Calculated properties

Task: estimate the r2SCAN result for Sn₄ZnTe₅ (I4, no. 79).
Answer: density of electronic states g(E) within roughly 0.2 eV on either side of the Fermi level 0.118 states/eV per atom

Q: What does LAK give for MgTaCo₂ (Fm3̄m, no. 225)?
A: The net magnetization is 0.23 Bohr magnetons per atom.

Task: estimate the LDA result for MnFe₃Al₄ (P4/mmm, no. 123) (remark: without LO-TO splitting).
Answer: highest phonon wavenumber at q = 0 (without LO–TO splitting) 363 cm-1

Q: What does LDA give for HfMnCoRh (F4̄3m, no. 216)?
A: The calculated VBM–CBM gap is 0.00 eV.

Q: What does HSE06 give for CaLiGa₃ (I4̄m2, no. 119) (constrained to the CaZnGa₃ lattice)?
A: The elastic tensor component C33 is 92.94 GPa, the elastic tensor component C44 is 31.45 GPa, the Voigt-Reuss-Hill Poisson ratio ν_VRH is 0.234, the polycrystalline longitudinal elastic wave velocity vl is 4.700 km/s, the transverse acoustic velocity vT in polycrystalline form is 2.771 km/s and the Debye characteristic temperature from elastic data is 339.2 K.

Task: estimate the PBEsol result for MnFeHfSn₂ (I4̄m2, no. 119) (remark: doubtful).
Answer: MAE per atom (> 0 for easy axis) -0.259 meV per atom and MAE per unit volume (positive for easy-axis anisotropy) -2.285 MJ/m³

In the lab, C10H16N2O2 (P-1) at ambient pressure shows a volume of 8.25 Å³/atom (150 K, diffraction).
Q: What does vdW-DF-cx give for C₁₀H₁₆N₂O₂ (P1̄, no. 2) (under 0.5 GPa pressure)?
A: The cell volume per atom is 7.7 Å³/atom.

Q: What does HSE06 give for Na3Ba3As2Bi (P-62m)?
A: The lattice parameter a is 8.269 Å, the lattice constant c is 4.889 Å, the ρ is 4.816 g/cm3, the mean NN distance is 3.262 Å, the d_min(Bi–first shell) is 3.208 Å and the d_max from Bi to its first coordination shell is 3.561 Å.

Q: What does PBEsol give for ZnSnO₃ (zinc metastannate) (R32, no. 155) (remark: doubtful)?
A: The εs is 14.9.

Q: What does PBEsol give for Be₂BO₃H (R3̄c, no. 167) (under biaxial strain of -3% in the (0001) plane)?
A: The electron band mass is 1.35 mₑ.

Q: What does HSE06 give for KBrF2 (R-3m)?
A: The calculated direct band gap is 4.430 eV, the elastic tensor component C11 is 23.75 GPa, the elastic tensor component C12 is 11.03 GPa, the elastic tensor component C13 is 15.43 GPa, the elastic tensor component C33 is 35.20 GPa and the elastic tensor component C44 is -0.39 GPa.

Q: What does PBEsol+SOC give for bcc lanthanum?
A: The density of electronic states g(E) within roughly 0.2 eV on either side of the Fermi level is 2.973 states/eV per atom and the average band velocity magnitude at EF is 2.786 10⁵ m/s.

Task: estimate the SOGGA11 result for Pd3Au2Sn3 (R-3m) (remark: doubtful).
Answer: density of electronic states g(E) within roughly 0.2 eV on either side of the Fermi level 0.454 states/eV per atom

Task: estimate the MACE-MPA-0 (machine-learned potential) result for Zn₃InAlSe₆ (R3, no. 146).
Answer: elastic tensor component C44 19.50 GPa, Voigt-Reuss-Hill Poisson ratio ν_VRH 0.283, polycrystalline longitudinal elastic wave velocity vl 3.860 km/s, transverse acoustic velocity vT in polycrystalline form 2.123 km/s and Debye characteristic temperature from elastic data 238.6 K

Q: What does WC give for LaSeH (P-6m2)?
A: The transverse acoustic velocity vT in polycrystalline form is 2.873 km/s and the Debye characteristic temperature from elastic data is 354.0 K.

Q: What does LDA (VWN) give for IrZn₇ (Fm3̄m, no. 225)?
A: The calculated VBM–CBM gap is 0.00 eV.

Task: estimate the r2SCAN result for Pd₂NiSn (P4/mmm, no. 123).
Answer: calculated VBM–CBM gap 0.00 eV

Task: estimate the r2SCAN result for LaAg5Te4 (C2/m).
Answer: cell volume per atom 28.6 Å³/atom

Task: estimate the SevenNet-0 (machine-learned potential) result for SrAgCl₆ (R3̄m, no. 166) (remark: without LO-TO splitting).
Answer: highest phonon wavenumber at q = 0 (without LO–TO splitting) 256 cm-1

When Kr (solid) at ambient pressure is measured, the band gap is 11.6 eV (between occupied and unoccupied single-particle bands).
Task: estimate the r2SCAN+D3(BJ) result for Kr (P63/mmc) (at 8 GPa).
Answer: calculated VBM–CBM gap 8.70 eV

Task: estimate the BLYP result for Zr₄PtGa (I422, no. 97).
Answer: density of electronic states g(E) within roughly 0.2 eV on either side of the Fermi level 1.056 states/eV per atom

Task: estimate the PET-OMat-S (machine-learned potential) result for LaY2RhPd2Al3 (Amm2) (+3% uniaxial strain along [001]).
Answer: cell volume per atom 20.7 Å³/atom

Task: estimate the PET-OMat-S (machine-learned potential) result for MoRu4Co3 (Cmm2) (at 4.5 GPa).
Answer: cell volume per atom 12.6 Å³/atom

Q: What does r2SCAN+rVV10 give for PbMg₇S₆Se₂ (P3m1, no. 156)?
A: The electron band mass is 1.24 mₑ.

Q: What does HISS give for Fe₅Co₆In (Immm, no. 71)?
A: The net magnetization is 2.10 Bohr magnetons per atom.

Task: estimate the PET-OMat-S (machine-learned potential) result for HfTaGe (P4/nmm, no. 129).
Answer: cell volume per atom 18.5 Å³/atom

Task: estimate the PET-OMat-S (machine-learned potential) result for Na₄MgSi₂Se₆ (C2, no. 5) (uniaxial [100] strain of -2%).
Answer: cell volume per atom 24.1 Å³/atom

When GeO2 (amorphous) is measured, the optical gap is 5.6 eV (absorption edge, fused glass).
Q: What does HSE06 give for GeO₂ (germanium dioxide) (C2/m, no. 12)?
A: The calculated VBM–CBM gap is 5.60 eV.

Task: estimate the r2SCAN result for NbVReMoB₄ (Amm2, no. 38) (+1% (100) biaxial strain, out-of-plane dimension fixed).
Answer: density of electronic states g(E) within roughly 0.4 eV on either side of the Fermi level 0.426 states/eV per atom, strain energy Es 4.535 meV per atom and avg. in-plane stress (+ = tension) 7.083 GPa

Task: estimate the r2SCAN+rVV10 result for WCl6 (R-3) (at 6 GPa).
Answer: calculated direct band gap 1.417 eV

Q: What does r2SCAN-L give for Zr3Au2In (P4/mmm) (+2% uniaxial strain along [001])?
A: The density of electronic states g(E) within roughly 0.2 eV on either side of the Fermi level is 0.906 states/eV per atom and the uniaxial normal stress (compression negative) is 1.077 GPa.

Task: estimate the HSE06 result for Sr₂HfIrO₆ (C2/m, no. 12).
Answer: cell volume per atom 12.9 Å³/atom